Calculated properties

[rev-vdW-DF2] ordered Hf₀.₇₅Zr₀.₂₅N [C2/m, monoclinic], -1% uniaxial deformation along [001]: calculated E_gap = 0.00 eV
[SevenNet-l3i5+D3(BJ) (machine-learned potential)] AgCuI2 [P3m1]: elastic constant C44 = 4.69 GPa
[DFT (PBE)] Ru₂SnSeS₂ [Pc, monoclinic], ε_biax = -1% in the (010) plane: a-axis length = 6.161 Å, b-axis length = 6.126 Å, cell parameter along the c axis = 6.143 Å, calculated density = 7.178 g/cm³, avg. NN distance rNN = 2.376 Å, minimum distance from Ru to its nearest neighbors = 2.271 Å
[DFT (PBEsol)] ordered MgGe₀.₅Si₀.₅O₃ [R3, rhombohedral], under biaxial strain of +2% in the (0001) plane, other dimensions fixed: calculated lowest direct bandgap = 4.228 eV
[GLLB-SC] SnPBr [P3m1], at 0.5 GPa: calculated lowest direct bandgap = 1.855 eV
[WC] HfRu2TiO8 [P4mm] (remark: doubtful): harmonic mean of the directional hole effective masses = 2.558 m₀
[DFT (PBEsol)] hafnium disulfide (HfS₂), 2D form, -2% uniaxial strain along the shortest lattice vector: E_vac − E_VBM = 6.29 eV
[DFT (r2SCAN)] ordered Mg₀.₂₅Zn₀.₇₅Te [Amm2, orthorhombic], ε_biax = -0.75% in the (001) plane: average volume per atom = 29.6 Å³/atom
[DFT (r2SCAN)] RbLi2PbSe4 [I4mm] (remark: doubtful): near-Fermi-level density of states (DOS, window half-width ≈ 0.2 eV) = 0.204 states/eV per atom
[DFT (PBE)] ZrTa₃Si₄ [Pm, monoclinic]: formation energy per atom = -0.53 eV atom⁻¹
[MACE-MPA-0 (machine-learned potential)] ordered PbHf₀.₅Zr₀.₅O₃ [R3m, rhombohedral], -0.5% uniaxial deformation along [112̄0]: average volume per atom = 15.0 Å³/atom
[MACE-MPA-0 (machine-learned potential)] ordered Mg₀.₇₅Zn₀.₂₅O [Cm, monoclinic]: formation energy per atom = -2.47 eV atom⁻¹
[MACE-MPA-0 (machine-learned potential)] w-boron nitride, +1% uniaxial deformation along [0001]: average volume per atom = 5.9 Å³/atom; vs observed: unstrained BN (F-43m): volume = 5.91 Å³/atom (diffraction)
[DFT (PBE)] CdZn2Te3 [Cm], Cm order with 50% unlike pairs: calculated density = 5.472 g/cm³, avg. NN distance rNN = 2.706 Å, a-axis length = 16.61 Å, b-axis length = 4.459 Å, cell parameter along the c axis = 10.65 Å, conventional unit cell angle β = 105.7 degrees
[PET-OMat-S+D3(BJ) (machine-learned potential)] Ga8Se5S3 [P3m1]: average volume per atom = 23.3 Å³/atom
[AM05] Cu2O [Pn-3m]: lowest zone-center optical phonon frequency (negative if imaginary) = 55.75 cm⁻¹